Q: What does HSE06 give for CrMoAs2 (Pmc21)?
A: The volume is 14.7 Å^3/atom.

Q: What does PBE0 give for In5Ga2AlN8 (P3m1)?
A: The computed smallest valence-to-conduction band gap at the same k-point is 1.862 eV.

Q: What does MEAM (force field) give for CsCl-type CuZr (uniaxial strain ∥ [111]: +1.5%) (remark: without LO-TO splitting)?
A: The highest optical phonon frequency at Γ is 186 cm⁻¹.

Task: estimate the r2SCAN result for La2PdCuSi4 (Amm2).
Answer: volume 19.2 Å^3/atom

Q: What does r2SCAN give for Au4Cu3 (Immm)?
A: The enthalpy of formation is -0.05 eV atom⁻¹.

Task: estimate the PET-OMat-S (machine-learned potential) result for Sc3Sn (Pm-3m).
Answer: G_Hill 35.11 GPa, Young's modulus E in the Hill approximation 88.30 GPa, second-order elastic constant C11 93.43 GPa, second-order elastic constant C12 44.29 GPa, second-order elastic constant C44 44.60 GPa and VRH Poisson's ratio 0.257

Q: What does HSE06 give for Sr3Hf2S7 (I4/mmm) (on the lattice of Ba3Hf2S7)?
A: The mean nearest-neighbour distance is 2.671 angstrom and the average distance from the Sr site to the atoms in its nearest-neighbour shell is 3.424 angstrom.

Task: estimate the MVS result for Ni5Al6 (Immm) (-1% (001) biaxial strain).
Answer: computed band gap 0.00 eV

Task: estimate the r2SCAN result for In6S7 (P21/m).
Answer: a 9.169 angstrom, b-axis lattice constant 3.909 angstrom, c-axis lattice parameter 17.37 angstrom, D_calc 4.979 g/cm3, mean nearest-neighbour distance 2.606 angstrom and β (conventional cell) 101.9 deg
Experiment gives it a = 9.088 Å (on the paper's own axes).

Q: What does AM05 give for Pt2Mg3 (P-3m1)?
A: The second-order elastic constant C33 is 184.1 GPa, the second-order elastic constant C44 is 38.68 GPa, the VRH Poisson's ratio is 0.309, the longitudinal acoustic velocity (polycrystalline average) is 4.201 km s⁻¹, the polycrystalline shear wave velocity is 2.209 km s⁻¹ and the elastic Debye temperature θD is 278.9 K.

Q: What does PET-OMat-S (machine-learned potential) give for V2CrTi (P4/mmm)?
A: The G_Hill is 18.63 GPa, the Young's modulus E in the Hill approximation is 53.75 GPa, the second-order elastic constant C11 is 187.3 GPa, the second-order elastic constant C12 is 157.4 GPa, the second-order elastic constant C13 is 127.3 GPa and the second-order elastic constant C33 is 207.1 GPa.

Task: estimate the HSE06+D3(BJ) result for Lu2S3 (Pnma).
Answer: computed smallest valence-to-conduction band gap at the same k-point 1.462 eV